Simulation summary

r²SCAN+rVV10 run on Ge5Te4Se (C2/m) finished: elastic shear modulus = 47.5 GPa, Young's modulus of elasticity = 112 GPa, transverse contraction ratio = 0.17, theoretical density = 6.27 g/cc, bulk modulus −V(∂P/∂V) = 57.0 GPa, universal anisotropy index A^U = 1.3 [measured: Ge5Te4Se (alloy, R3m): bulk modulus 45 GPa (synchrotron powder XRD in a diamond anvil cell)]